Calculated properties

AgGaCl2Br2 (space group C2/m); rev-vdW-DF2; mean atomic volume: 24.6 A^3/atom
lithium niobate-type ZnGeO3; r²SCAN; mean atomic volume: 9.5 A^3/atom
tetragonal Sr2TiSnO6 (space group I4/m, no. 87), +1% [001] uniaxial strain; SevenNet-l3i5 (machine-learned potential); mean atomic volume: 13.0 A^3/atom
AlB2-type MoB2; PBE; mean atomic volume: 8.8 A^3/atom [experimental value: volume 8.36 Å³/atom (diffraction)]
hexagonal AlBNP (space group P-6m2, no. 187); LDA; mean atomic volume: 13.9 A^3/atom
orthorhombic BiSbSe3 (space group Immm, no. 71); LDA; mean atomic volume: 26.3 A^3/atom
monoclinic Ga6SbPSe4 (space group C2/m, no. 12); PBE; mean atomic volume: 21.1 A^3/atom
rhombohedral ScGaO3 (space group R3c, no. 161); PET-OMat-S (machine-learned potential); mean atomic volume: 11.0 A^3/atom
tetragonal SnZnO2 (space group P4mm, no. 99), at p = 4.5 GPa; r2SCAN+rVV10; mean atomic volume: 14.7 A^3/atom
trigonal HfTe2 (space group P-3m1, no. 164); PBE; mean atomic volume: 32.6 A^3/atom
hexagonal KHgSb (space group P63/mmc, no. 194), -1.5% [1-100] uniaxial strain; PBE; mean atomic volume: 36.8 A^3/atom
zincblende GaSb (space group F-43m, no. 216), (001) biaxial strain, ε = +2%; LAK; mean atomic volume: 31.4 A^3/atom